{"compound": "YRuBi", "space_group": "F-43m", "method": "GGA-PBE", "remark": "without LO-TO splitting", "highest zone-center phonon [cm-1]": 146}
{"compound": "AgCu5Al2", "space_group": "R-3m", "method": "PET-OMat-S (machine-learned potential)", "remark": "without LO-TO splitting", "highest zone-center phonon [cm-1]": 267}
{"compound": "tantalum arsenide (TaAs)", "space_group": "I4₁md", "system": "+1.6% biaxial strain in the (001) plane", "method": "r²SCAN", "remark": "without LO-TO splitting", "highest zone-center phonon [cm-1]": 256, "observed": "TaAs (I41md): highest zone-centre phonon = 261 cm⁻¹ (at room temperature, by polarised Raman scattering, on a single crystal)"}
{"compound": "B2 AuCd", "space_group": "Pm3̄m", "system": "+2.4% biaxial strain in the (001) plane", "method": "PET-MAD-S 1.6 (machine-learned potential)", "remark": "without LO-TO splitting", "highest zone-center phonon [cm-1]": 116}
{"compound": "NiAl₂", "space_group": "Immm", "method": "RPBE", "remark": "without LO-TO splitting", "highest zone-center phonon [cm-1]": 445}
{"compound": "wurtzite silicon carbide", "system": "-1.2% uniaxial strain along [1-100]", "method": "GGA-PBEsol", "remark": "without LO-TO splitting", "highest zone-center phonon [cm-1]": 830, "observed": "unstrained SiC (3-layer polytype, F-43m): highest zone-centre phonon = 795 cm⁻¹ (Raman)"}
{"compound": "TiNbC2", "space_group": "P4/mmm", "method": "GGA-PBEsol", "remark": "without LO-TO splitting", "highest zone-center phonon [cm-1]": 622}
{"compound": "LuGaAl₂O₆", "space_group": "Cm", "method": "GGA-PBEsol", "remark": "without LO-TO splitting", "highest zone-center phonon [cm-1]": 798}